Calculated properties

formula; space group; case; method; remark; result; lab value
Lu4Zr3O12; P-1; -; r2SCAN; -; "shear modulus 82 GPa; Young's modulus 212 GPa"; -
MoGa12; Im-3m; -; anisotropic Eliashberg theory in r2SCAN; -; superconducting temperature by anisotropic Eliashberg theory in r2SCAN, with any correction for spin-orbit coupling 0.0 K; -
BaAs2O6; P-31m; -; a model fitted to full electron-phonon transport (PBEsol, on bands fitted to HSE06's); -; best power factor with electrons, as a mean over directions, by a model fitted to full matrix elements 2.2 μW/(cm K²); -
Zn3In2F8; C2/m; -; DD-r2SCANH with spin-orbit coupling; -; excess of the least direct gap over the band gap by DD-r2SCANH 0.46 eV; -
Y2BeAlBO7; P21; -; r2SCAN; -; "density 4.44 g/cm³; energy above competing phases -1 meV/atom; cohesive energy 6.90 eV/atom"; -
TlZnGaO4; R3m; -; HSE06; -; "complexity factor of the electrons in HSE06 1; electron mass in HSE06, in the lightest direction 0.22 mₑ; electron mass in HSE06, in the heaviest direction 0.24 mₑ; assured complexity factor of the electrons in HSE06 1; assured density-of-states mass of the electrons in HSE06 0.22 mₑ; least vertical distance from the electrons' band to the next, near its edge, in HSE06, up to 5 eV 3.44 eV"; -
KMgP; P4/nmm; -; r2SCAN; -; calculated band gap 2.30 eV; -
double perovskite CaMnTi2O6; P42mc; -; r2SCAN+U; without scattering by spins; "lattice thermal conductivity along a at 300 K by the Boltzmann equation in r2SCAN+U 3.92 W/(m K); lattice thermal conductivity along b at 300 K by the Boltzmann equation in r2SCAN+U 3.92 W/(m K); lattice thermal conductivity along c at 300 K by the Boltzmann equation in r2SCAN+U 3.29 W/(m K); lattice thermal conductivity in its best direction at 300 K by the Boltzmann equation in r2SCAN+U 3.92 W/(m K); mean lattice thermal conductivity with one isotope of each element at 300 K by the Boltzmann equation in r2SCAN+U 3.73 W/(m K)"; -
Mg2TeO5; C2/c; -; HSE06; -; "calculated least direct gap 4.56 eV; calculated band gap with spin-orbit coupling 4.41 eV"; -
NiSc7Br12; R-3; temperature: 300; Boltzmann equation in the hybrid HSE06; without scattering by spins, k-mesh untested; "mean lattice thermal conductivity at 300 K by the Boltzmann equation in HSE06 0.856 W/(m K); lattice thermal conductivity in its worst direction at 300 K by the Boltzmann equation in HSE06 0.78 W/(m K); ratio of the best direction's lattice thermal conductivity to the worst's at 300 K by the Boltzmann equation in HSE06 1.28"; -
inverse perovskite Sc3InC; -; -; r2SCAN; -; volume 18.8 Å³/atom; -
Ba6Mg11F34; P-1; -; r2SCAN; -; bulk modulus 67 GPa; -
Pb2OSe; P21/m; -; r2SCAN; -; volume 26.3 Å³/atom; -
La4GeTe3; Cmmm; (010) surface; r2SCAN; -; surface energy 0.53 J/m2; -
NbVInC(10-10) surface; P63mc; -; PBEsol; -; surface energy 2.03 J/m2; -
Cu8In; I4/mmm; -; phonons alone in r2SCAN, at 300 K; -; "mean free path of electrons at 300 K in r2SCAN, with any correction for spin-orbit coupling 24.0 nm; phonon-limited resistivity at 300 K in r2SCAN, with any correction for spin-orbit coupling 3.39 μΩ cm"; -
V5SiB2; I4/mcm; -; G0W0@r2SCAN; -; "lifetime of electrons at 2 eV by G0W0 7.9 fs; inelastic mean free path of electrons at 2 eV by G0W0 1.3 nm; inelastic mean free path of electrons at 5 eV by G0W0 0.3 nm; lifetime of holes at 2 eV by G0W0 6.5 fs; inelastic mean free path of holes at 2 eV by G0W0 1.0 nm"; -
Pr4BiTe3; I4/mmm; -; r2SCAN+rVV10; 4f moments left out; magnetic moment 0.00 μB/atom; -
N2O; Pnma; -; perturbation theory for the Raman spectrum (r2SCAN, on rev-vdW-DF2's modes); -; share of the strongest Raman line in the spectrum's area 34 %; -
CdAl4As4Se; R3m; -; HSE06; -; "lattice thermal conductivity along a at 300 K by the Boltzmann equation in HSE06 21.84 W/(m K); lattice thermal conductivity along b at 300 K by the Boltzmann equation in HSE06 21.84 W/(m K); lattice thermal conductivity along c at 300 K by the Boltzmann equation in HSE06 5.91 W/(m K); free path beyond which half of the heat is carried at 300 K by the Boltzmann equation in HSE06 81.7 nm; mean lattice thermal conductivity with one isotope of each element at 300 K by the Boltzmann equation in HSE06 16.68 W/(m K); share of the heat-carrying phonons' scattering that is by four-phonon collisions at 300 K by the Boltzmann equation in HSE06 14.6 %"; -
Mn3Co20B6; Fm-3m; -; PBEsol; -; "mean spin polarisation of a current that phonons alone scatter 43 %; largest spin polarisation along any direction of a current that phonons alone scatter 43 %; size of the mean spin polarisation of a current that phonons alone scatter 43 %; phonon-limited resistivity at 300 K along the best direction 138.62 μΩ cm"; -
Ti3W2MoB4; Amm2; -; r2SCAN; -; magnetic moment 0.00 μB/atom; -
CdAlSbTe; Pmn21; gap: own, wavelength: 589, thickness: 500; r2SCAN with independent particles and HSEsol's gap, at long wavelengths; -; "long-wave refractive index by independent particles 2.944; long-wave birefringence by independent particles 0.044"; -
HoIn2; Cmmm; -; r2SCAN; -; formation energy -0.56 eV/atom; -
CaZr2Ir2; I4/mmm; spin-orbit: if heavy; the bands' velocities (r2SCAN, with PBEsol's spin-orbit correction); -; plasma energy in r2SCAN 3.38 eV; -
W3B2; P4/mbm; -; Eliashberg theory (on r2SCAN's linear response, with PBEsol's spin-orbit correction); -; "Sommerfeld coefficient γ in r2SCAN, with any correction for spin-orbit coupling 8.66 mJ/(mol K²); superconducting temperature by anisotropic Eliashberg theory in r2SCAN, with any correction for spin-orbit coupling 7.2 K; electron-phonon coupling λ 0.75; superconducting temperature by isotropic Eliashberg theory in r2SCAN, with any correction for spin-orbit coupling 7.0 K; spread of the superconducting gap over the Fermi surface in r2SCAN, with any correction for spin-orbit coupling 22 %; London penetration depth without defects in r2SCAN, with any correction for spin-orbit coupling 46 nm"; -
TmPd2Si; Pnma; -; r2SCAN; -; "width of the hyperbolic range of photon energy 0.00 eV; chroma C* 5; lightness L* 77; redness a* 0.00; yellowness b* 5; least plasma energy over polarisations 2.12 eV"; -
C40 NbSi2; -; -; r2SCAN, Reuss's bound at 300 K; -; Reuss bulk modulus at 300 K by r2SCAN 176.4 GPa; bulk modulus 191.5 GPa (single crystal, resonant ultrasound spectroscopy)
ScTe; P63/mmc; -; r2SCAN, from the optical spectrum; -; plasma energy of the free electrons 2.33 eV; -
Hf2Se3S3; Pm; -; HSE06, on the structure from r2SCAN+rVV10, of the electrons alone, at long wavelengths; -; "birefringence in HSE06 0.584; refractive index in HSE06 2.680"; -
ScRu6P4; P-6m2; wavelength: 633, thickness: 10; r2SCAN, from the optical spectrum; -; plasma energy of the free electrons 3.05 eV; -
PS2; P21; -; r2SCAN's bands fitted to HSE06's (with spin-orbit coupling); -; band gap of the bands used, in HSE06 with spin-orbit coupling 2.36 eV; -